DFT results

When TiBe (Cmcm) is calculated with DFT (r2SCAN), the ΔH_f is -0.09 eV atom⁻¹.
We ran r²SCAN+rVV10 on Cs3Zn4Sb5O18 (P-62c) and found that its ΔH_f is -1.70 eV atom⁻¹.
When tetragonal dimolybdenum nitride is calculated with DFT (r2SCAN), the ΔH_f is -0.32 eV atom⁻¹. In the lab, Mo2N (I41/amd) shows a formation enthalpy of -81.89 kJ/mol (powder, 298 K, combustion calorimetry).
When KTaTe3 (P6_3/mmc) is calculated with r²SCAN+rVV10, the ΔH_f is -0.64 eV atom⁻¹.
We ran r²SCAN+rVV10 on La2CdSe4 (I-42d) and found that its ΔH_f is -1.82 eV atom⁻¹.
We ran DFT (r2SCAN) on AcPaO4 (R-3m) and found that its ΔH_f is -3.94 eV atom⁻¹.
When K2MnTe2 (Ibam) is calculated with DFT-PBE, the ΔH_f is -0.79 eV atom⁻¹.
When SrLa2H8 (Immm) is calculated with hybrid DFT (HSE06), the ΔH_f is -0.66 eV atom⁻¹.
When Tc3Os (P6_3/mmc) is calculated with DFT (r2SCAN), the ΔH_f is -0.07 eV atom⁻¹.
We ran rev-vdW-DF2 on ThOS (thorium oxide sulfide) (P4/nmm) and found that its ΔH_f is -3.22 eV atom⁻¹.
When RbYbPt8 (P6/mmm) is calculated with DFT (r2SCAN), the ΔH_f is -0.22 eV atom⁻¹.
When Gd9O3N7 (Cm) is calculated with DFT-PBE, the ΔH_f is -2.02 eV atom⁻¹.
We ran r²SCAN+rVV10 on AcAuSn (F-43m) and found that its ΔH_f is -0.87 eV atom⁻¹.
When ZrBrCl (P2_1/m) is calculated with r²SCAN+rVV10, the ΔH_f is -1.74 eV atom⁻¹.
When KSbB2O6 (Cc) is calculated with hybrid DFT (HSE06), the ΔH_f is -2.10 eV atom⁻¹.
We ran rev-vdW-DF2 on K5Ag2Se2Cl3 (P-3m1) and found that its ΔH_f is -1.42 eV atom⁻¹.